Simulation summary

Calculations on In3Al5P6Sb2 (space group R3m) with DFT-r2SCAN yield a mean atomic volume of 24.5 Å3/atom.

Calculations on monoclinic Y₂O₃ (+2.25% uniaxial strain parallel to [100]) with DFT-r2SCAN yield a mean atomic volume of 13.9 Å3/atom. Experimentally, unstrained Y2O3 (Ia-3) has a volume of 14.89 Å³/atom (diffraction).

Calculations on ZnBeMgSe₃ (space group P3m1) with MACE-MPA-0 (machine-learned potential) (remark: without LO-TO splitting) yield a maximum zone-center phonon frequency (no LO-TO splitting) of 517 cm^-1.

Calculations on chalcopyrite InAgTe₂ (at 0.5 gigapascals) with PET-MAD-S 1.6 (machine-learned potential) yield a mean atomic volume of 33.6 Å3/atom. As measured, InAgTe2 (I-42d) at ambient pressure has a volume of 33.02 Å³/atom (diffraction).

Calculations on ordered Si₀.₅Ge₀.₅ (space group P3m1) with DFT-PBEsol yield a mean atomic volume of 21.2 Å3/atom.

Calculations on AlMoTi₂N₂ (space group Imm2) (at 16 gigapascals) with MS0 yield a mean atomic volume of 11.2 Å3/atom.

Calculations on BiTaNa₂O₆ (space group R3) with DFT-r2SCAN yield a mean atomic volume of 12.4 Å3/atom.

Calculations on PtBiTe (space group Pmn21) with MACE-MPA-0 (machine-learned potential) (remark: without LO-TO splitting) yield a maximum zone-center phonon frequency (no LO-TO splitting) of 144 cm^-1.

With r2SCAN+SOC, we obtain for MoSc₂C₂ (space group C2/c) a mean atomic volume of 14.0 Å3/atom.

With DFT-r2SCAN, we obtain for ordered Si₀.₁₂₅Ge₀.₈₇₅ (space group P4̄m2) a mass density of 4.963 g/cm3, a nearest-neighbor distance averaged over all atoms of 2.437 Å, a length of lattice vector a of 3.990 Å, a c-axis length of 11.28 Å and an average nearest-neighbor distance at the 4-coordinate Si site of 2.417 Å.

Calculations on PtPdTe₂ (space group C2/m) with RPA@r2SCAN (remark: doubtful: it includes the strain energy of another functional's geometry) yield a PdTe–PtTe mixing energy (P63/mmc endmembers as reference) of -21.42 meV atom⁻¹.

With BEEF-vdW, we obtain for Cd₃HgS₃Se (space group R3m) (remark: doubtful: the gap is so narrow that the bands may be inverted) a m_e* of 0.05 mₑ.

Calculations on SnThCs₂S₄ (space group P2/m) with DFT-HSE06 yield a calculated band gap of 1.90 eV.

Calculations on hexagonal MoTe₂ (ε_biax = -3% in the (0001) plane) with r2SCAN+rVV10 yield a mean atomic volume of 24.7 Å3/atom. In the lab, unstrained MoTe2 (P63/mmc) shows a volume of 24.96 Å³/atom (diffraction).

With HISS, we obtain for AlGa₂ZnIr₂Ti₃ (space group Amm2) a calculated band gap of 0.00 eV.

Calculations on In₂LiNaO₄ (space group I4̄) with DFT (LDA) yield a m_e* of 0.30 mₑ.